Computed values

vdW-DF3-opt2 predicts that CsTa3O6(SeO3)2 (P-3m1, no. 164) has a volume of 15.6 Å^3/atom. In experiments on it, the volume is 15.47 Å³/atom (293 K, diffraction).